DFT results

monoclinic barium bismuthate (#12) by DFT (LDA) => volume 16.2 Å³ per atom; vs observed: volume = 16.51 Å³/atom (diffraction)